Simulation summary

formula & symmetry & system & expt. & functional & remark & result \\
\hline
B2NP & Cm & -1.5% uniaxial strain along [010] & - & PBE+D3(BJ) & - & G$_{H}$ 105.9 GPa; polycrystalline Young's modulus (Hill) 269.6 GPa; strain energy per atom 3.329 meV per atom; uniaxial stress σ (positive in tension) -7.431 GPa; Poisson's ratio from the Hill-averaged bulk and shear moduli 0.273 \\
wurtzite AlN & #186 & - & shear modulus 127 GPa (ceramic, hot pressed, 1% porosity), Young's modulus 300 GPa (wurtzite, ceramic), C11 410 GPa, C12 140 GPa (wurtzite, 300 K), C13 99 GPa (wurtzite, 298 K) & GGA-PBEsol & - & G$_{H}$ 119.3 GPa; polycrystalline Young's modulus (Hill) 299.0 GPa; single-crystal elastic constant C11 380.0 GPa; single-crystal elastic constant C12 137.3 GPa; single-crystal elastic constant C13 107.2 GPa \\
wurtzite GeSi & - & +1.2% isotropic strain within the (0001) plane & - & GGA-PBEsol & - & G$_{H}$ 55.96 GPa; polycrystalline Young's modulus (Hill) 134.3 GPa; single-crystal elastic constant C11 156.4 GPa; single-crystal elastic constant C12 38.10 GPa; single-crystal elastic constant C13 24.49 GPa \\
AgCu$_{3}$I$_{4}$ & #215 & - & - & PET-OMAD-S (machine-learned potential) & - & G$_{H}$ 11.11 GPa; polycrystalline Young's modulus (Hill) 30.72 GPa; maximum zone-centre phonon frequency ω$_{max}$ of the modelled cell 152.7 cm-1; energy of mixing ΔE$_{mix}$ (reference states: CuI and AgI, both in space group F-43m) 8.824 meV per atom; Poisson's ratio from the Hill-averaged bulk and shear moduli 0.382; longitudinal sound velocity v$_{l}$ (polycrystalline) 3.132 km s⁻¹ \\
antifluorite Li$_{2}$S & - & - & - & GGA-PBEsol & - & G$_{H}$ 33.69 GPa; polycrystalline Young's modulus (Hill) 80.01 GPa; single-crystal elastic constant C11 86.42 GPa; single-crystal elastic constant C12 20.79 GPa; single-crystal elastic constant C44 34.29 GPa; Poisson's ratio from the Hill-averaged bulk and shear moduli 0.188 \\
CdIrSi$_{3}$ & #107 & - & - & PET-MAD-S 1.6 (machine-learned potential) & - & G$_{H}$ 36.46 GPa; polycrystalline Young's modulus (Hill) 99.59 GPa; single-crystal elastic constant C11 150.0 GPa; single-crystal elastic constant C12 119.9 GPa; single-crystal elastic constant C13 75.94 GPa; single-crystal elastic constant C33 284.7 GPa \\
antiperovskite NSbSr$_{3}$ & #221 & - & - & GGA-PBEsol & - & G$_{H}$ 41.60 GPa; polycrystalline Young's modulus (Hill) 97.95 GPa; single-crystal elastic constant C11 111.5 GPa; single-crystal elastic constant C12 20.13 GPa; single-crystal elastic constant C44 39.07 GPa \\
B2 MgTl & Pm-3m & - & - & PET-OMAD-S (machine-learned potential) & - & G$_{H}$ 10.45 GPa; polycrystalline Young's modulus (Hill) 28.74 GPa; single-crystal elastic constant C11 52.99 GPa; single-crystal elastic constant C12 30.88 GPa; single-crystal elastic constant C44 10.07 GPa; Poisson's ratio from the Hill-averaged bulk and shear moduli 0.375 \\
cubic HgTe & #216 & - & shear modulus 14.7 GPa, Young's modulus 39.4 GPa (290 K, Hill average from single-crystal stiffnesses), C11 54.8 GPa (zincblende, 290 K), C12 38.1 GPa (zincblende, 290 K), C44 20.5 GPa (zincblende, 300 K), Poisson's ratio 0.344 (isotropic average of measured elastic constants) & GGA-PBEsol & - & G$_{H}$ 14.26 GPa; polycrystalline Young's modulus (Hill) 38.43 GPa; single-crystal elastic constant C11 52.53 GPa; single-crystal elastic constant C12 36.53 GPa; single-crystal elastic constant C44 21.00 GPa; Poisson's ratio from the Hill-averaged bulk and shear moduli 0.347 \\
AlP$_{3}$Sb$_{2}$ & #119 & - & - & PET-OMat-S (machine-learned potential) & - & G$_{H}$ 10.76 GPa; polycrystalline Young's modulus (Hill) 30.21 GPa; single-crystal elastic constant C11 67.41 GPa; single-crystal elastic constant C12 27.27 GPa; single-crystal elastic constant C13 46.98 GPa; single-crystal elastic constant C33 142.0 GPa \\
AsNb & #109 & - & - & PET-OMAD-S (machine-learned potential) & - & G$_{H}$ 75.11 GPa; polycrystalline Young's modulus (Hill) 194.0 GPa; single-crystal elastic constant C11 242.4 GPa; single-crystal elastic constant C12 147.4 GPa; single-crystal elastic constant C13 109.9 GPa; single-crystal elastic constant C33 195.8 GPa \\
otavite (CCdO$_{3}$) & #167 & - & - & GGA-PBEsol & - & G$_{H}$ 35.05 GPa; polycrystalline Young's modulus (Hill) 94.44 GPa; single-crystal elastic constant C11 189.5 GPa; single-crystal elastic constant C12 99.20 GPa; single-crystal elastic constant C13 78.89 GPa \\
C$_{2}$PdRb$_{2}$ & #164 & - & - & PET-OMAD-S (machine-learned potential) & - & G$_{H}$ 14.23 GPa; polycrystalline Young's modulus (Hill) 37.50 GPa; Poisson's ratio from the Hill-averaged bulk and shear moduli 0.317 \\
SiTaV & #156 & - & - & PET-MAD-S 1.6 (machine-learned potential) & - & G$_{H}$ 34.36 GPa; polycrystalline Young's modulus (Hill) 96.44 GPa; single-crystal elastic constant C11 212.5 GPa; single-crystal elastic constant C12 125.3 GPa; single-crystal elastic constant C13 151.2 GPa; single-crystal elastic constant C33 224.2 GPa \\
AlAs$_{2}$Ga & #115 & - & - & GGA-PBEsol & - & G$_{H}$ 41.26 GPa; polycrystalline Young's modulus (Hill) 103.7 GPa; Poisson's ratio from the Hill-averaged bulk and shear moduli 0.256; empirical Vickers hardness estimate 6.231 GPa; longitudinal sound velocity v$_{l}$ (polycrystalline) 5.300 km s⁻¹ \\
Mg$_{2}$O$_{6}$SiTi & #146 & - & - & PET-OMAD-S (machine-learned potential) & - & G$_{H}$ 98.27 GPa; polycrystalline Young's modulus (Hill) 249.6 GPa; maximum zone-centre phonon frequency ω$_{max}$ of the modelled cell 717.5 cm-1; energy of mixing ΔE$_{mix}$ (reference states: MgTiO$_{3}$ and MgSiO$_{3}$, both in space group R-3) 28.59 meV per atom; Poisson's ratio from the Hill-averaged bulk and shear moduli 0.270; longitudinal sound velocity v$_{l}$ (polycrystalline) 8.985 km s⁻¹ \\
GaN$_{2}$Sc & #166 & - & - & PET-OMAD-S (machine-learned potential) & - & G$_{H}$ 97.45 GPa; polycrystalline Young's modulus (Hill) 254.6 GPa; single-crystal elastic constant C11 424.5 GPa; single-crystal elastic constant C12 143.2 GPa; single-crystal elastic constant C13 106.8 GPa; single-crystal elastic constant C33 412.9 GPa \\
CN$_{2}$Nb$_{2}$W & #156 & - & - & PET-MAD-S 1.6 (machine-learned potential) & - & G$_{H}$ 200.2 GPa; polycrystalline Young's modulus (Hill) 484.7 GPa; single-crystal elastic constant C11 510.8 GPa; single-crystal elastic constant C12 164.4 GPa; single-crystal elastic constant C13 121.4 GPa; single-crystal elastic constant C33 684.8 GPa \\
NaInO2 & R-3m & +1.2% biaxial strain in the (0001) plane & - & GGA-PBEsol & - & G$_{H}$ 56.27 GPa; polycrystalline Young's modulus (Hill) 140.3 GPa; single-crystal elastic constant C11 208.7 GPa; single-crystal elastic constant C12 68.56 GPa; single-crystal elastic constant C13 41.24 GPa \\
Cu$_{2}$GaInO$_{4}$ & #166 & - & - & PET-OMat-S+D3(BJ) (machine-learned potential) & - & G$_{H}$ 37.08 GPa; polycrystalline Young's modulus (Hill) 102.0 GPa; single-crystal elastic constant C11 177.8 GPa; single-crystal elastic constant C12 82.13 GPa; single-crystal elastic constant C13 102.7 GPa; single-crystal elastic constant C33 384.2 GPa \\
GeHfN$_{2}$ & #160 & - & - & PET-OMat-S (machine-learned potential) & doubtful: it relaxed to a cell whose proportions differ from the given one's by over 8% & G$_{H}$ 66.44 GPa; polycrystalline Young's modulus (Hill) 171.1 GPa; single-crystal elastic constant C11 210.2 GPa; single-crystal elastic constant C12 90.26 GPa; single-crystal elastic constant C13 89.36 GPa; single-crystal elastic constant C33 254.4 GPa \\
zinc blende CdTe & #216 & - & shear modulus 14.2 GPa, Young's modulus 35.9 GPa (ceramic, 298 K, hot pressed), C11 53.5 GPa (cubic), C12 38.4 GPa (zincblende, 77 K), C44 20.44 GPa (single crystal, 293 K, ultrasonic) & GGA-PBEsol & - & G$_{H}$ 14.06 GPa; polycrystalline Young's modulus (Hill) 37.90 GPa; single-crystal elastic constant C11 52.73 GPa; single-crystal elastic constant C12 35.74 GPa; single-crystal elastic constant C44 19.72 GPa \\
AlB2-type HfB2 & P6/mmm & at 5 GPa & HfB2 (P6/mmm) at ambient pressure: shear modulus 228 GPa; HfB2 (hexagonal, P6/mmm) at ambient pressure: Young's modulus 480 GPa & PET-OMAD-S (machine-learned potential) & - & G$_{H}$ 217.2 GPa; polycrystalline Young's modulus (Hill) 500.9 GPa; single-crystal elastic constant C11 562.3 GPa; single-crystal elastic constant C12 52.27 GPa; single-crystal elastic constant C13 140.5 GPa; single-crystal elastic constant C33 382.5 GPa \\
cubic diamond (C) & - & pressurized to 4 GPa & C (cubic, Fd-3m) at ambient pressure: C11 1076.4 GPa (298 K), C12 125 GPa (single crystal); C (diamond, Fd-3m) at ambient pressure: shear modulus 533.4 GPa, Young's modulus 1141 GPa, C44 578 GPa (single crystal, 298 K, adiabatic) & GGA-PBEsol & - & G$_{H}$ 534.2 GPa; polycrystalline Young's modulus (Hill) 1159 GPa; single-crystal elastic constant C11 1089 GPa; single-crystal elastic constant C12 153.3 GPa; single-crystal elastic constant C44 583.6 GPa \\
GeMg$_{8}$Sn$_{3}$ & #221 & - & - & GGA-PBEsol & - & G$_{H}$ 29.08 GPa; polycrystalline Young's modulus (Hill) 71.93 GPa; maximum zone-centre phonon frequency ω$_{max}$ of the modelled cell 293.2 cm-1; energy of mixing ΔE$_{mix}$ (reference states: Mg$_{2}$Ge and Mg$_{2}$Sn, both in space group Fm-3m) 11.08 meV per atom; Poisson's ratio from the Hill-averaged bulk and shear moduli 0.237; longitudinal sound velocity v$_{l}$ (polycrystalline) 4.891 km s⁻¹ \\
TaVN2 & P-6m2 & - & - & SevenNet-l3i5 (machine-learned potential) & - & G$_{H}$ 92.79 GPa; polycrystalline Young's modulus (Hill) 254.8 GPa; single-crystal elastic constant C11 463.0 GPa; single-crystal elastic constant C12 264.2 GPa; single-crystal elastic constant C13 247.9 GPa; single-crystal elastic constant C33 574.2 GPa \\
rock salt OSr & #225 & - & shear modulus 58.7 GPa, Young's modulus 143 GPa (cubic, polycrystal, 293 K, isotropic average from single-crystal data), C11 160.1 GPa (rock salt, single crystal), C12 45 GPa, C44 59.5 GPa (single crystal, 200 K) & GGA-PBEsol & - & G$_{H}$ 59.45 GPa; polycrystalline Young's modulus (Hill) 147.2 GPa; single-crystal elastic constant C11 185.6 GPa; single-crystal elastic constant C12 47.91 GPa; single-crystal elastic constant C44 53.90 GPa \\
Hg4Se3S & P-43m & - & - & GGA-PBEsol & - & G$_{H}$ 14.37 GPa; polycrystalline Young's modulus (Hill) 39.56 GPa; maximum zone-centre phonon frequency ω$_{max}$ of the modelled cell 235.8 cm-1; energy of mixing ΔE$_{mix}$ (reference states: HgS and HgSe, both in space group F-43m) 3.593 meV per atom; Poisson's ratio from the Hill-averaged bulk and shear moduli 0.377; longitudinal sound velocity v$_{l}$ (polycrystalline) 3.029 km s⁻¹ \\
AlBN2 & Cm & - & - & PET-OMAD-S (machine-learned potential) & - & G$_{H}$ 164.8 GPa; polycrystalline Young's modulus (Hill) 406.9 GPa; maximum zone-centre phonon frequency ω$_{max}$ of the modelled cell 990.7 cm-1; energy of mixing ΔE$_{mix}$ (reference states: AlN and BN, both in space group P63mc) 332.2 meV per atom; Poisson's ratio from the Hill-averaged bulk and shear moduli 0.234; empirical Vickers hardness estimate 24.89 GPa \\
β-cristobalite O$_{2}$Si & #122 & - & O2Si (amorphous, fused quartz): shear modulus 31.2 GPa (298 K), Young's modulus 73 GPa & GGA-PBEsol & - & G$_{H}$ 29.24 GPa; polycrystalline Young's modulus (Hill) 61.76 GPa; single-crystal elastic constant C11 84.22 GPa; single-crystal elastic constant C12 -40.49 GPa; single-crystal elastic constant C13 14.09 GPa \\
ZrWN & P3m1 & - & - & PET-OMat-S (machine-learned potential) & - & G$_{H}$ 89.37 GPa; polycrystalline Young's modulus (Hill) 236.5 GPa; single-crystal elastic constant C11 365.6 GPa; single-crystal elastic constant C12 121.2 GPa; single-crystal elastic constant C13 161.1 GPa; single-crystal elastic constant C33 393.6 GPa \\
Mg3As2 & C2/m & - & - & PET-OMAD-S (machine-learned potential) & - & G$_{H}$ 24.56 GPa; polycrystalline Young's modulus (Hill) 63.99 GPa; maximum zone-centre phonon frequency ω$_{max}$ of the modelled cell 344.5 cm-1; Poisson's ratio from the Hill-averaged bulk and shear moduli 0.303; longitudinal sound velocity v$_{l}$ (polycrystalline) 4.962 km s⁻¹; S-wave velocity of the polycrystalline material 2.639 km s⁻¹ \\